r²SCAN gives O2Te (C2) (at 6 GPa) (remark: without LO-TO splitting) a highest zone-center phonon frequency of 764 cm-1. In the lab, O2Te (alpha-O2Te tetragonal, P41212) at ambient pressure shows a highest zone-centre phonon of 784 cm⁻¹ (single crystal, polarized Raman). PET-OMat-S (machine-learned potential) gives Al2As5BGa2 (R3m) (remark: without LO-TO splitting) a highest zone-center phonon frequency of 617 cm-1. PBEsol predicts that F4SbTl (C2) (on the lattice of TlAsF4) (remark: without LO-TO splitting) has a highest zone-center phonon frequency of 479 cm-1. PBEsol gives PdTe2 (P-3m1) (-1.5% uniaxial strain along [0001]) (remark: without LO-TO splitting) a highest zone-center phonon frequency of 185 cm-1. HSE12s gives NiSiTa (F-43m) (at 10 GPa) (remark: without LO-TO splitting) a highest zone-center phonon frequency of 341 cm-1. vdW-DF2 gives CuRuTi2 (Fm-3m) (remark: without LO-TO splitting) a highest zone-center phonon frequency of 222 cm-1. PBEsol gives L12 Au3Li (remark: without LO-TO splitting) a highest zone-center phonon frequency of 302 cm-1. HSE06 gives B2 AlPd (Pm-3m) (+3.38% shear strain between [110] and [001]) (remark: without LO-TO splitting) a highest zone-center phonon frequency of 251 cm-1. r²SCAN gives BiLiS2 (R-3m) (remark: without LO-TO splitting) a highest zone-center phonon frequency of 575 cm-1. PBEsol gives La3Mg2Ga (P-3m1) (remark: without LO-TO splitting) a highest zone-center phonon frequency of 214 cm-1. PET-MAD-S 1.6 (machine-learned potential) predicts that LaO6PoRh (P312) (remark: without LO-TO splitting) has a highest zone-center phonon frequency of 630 cm-1. PBEsol gives AgCu3Nb6 (Amm2) (-2.25% biaxial strain in the (010) plane) (remark: without LO-TO splitting) a highest zone-center phonon frequency of 266 cm-1.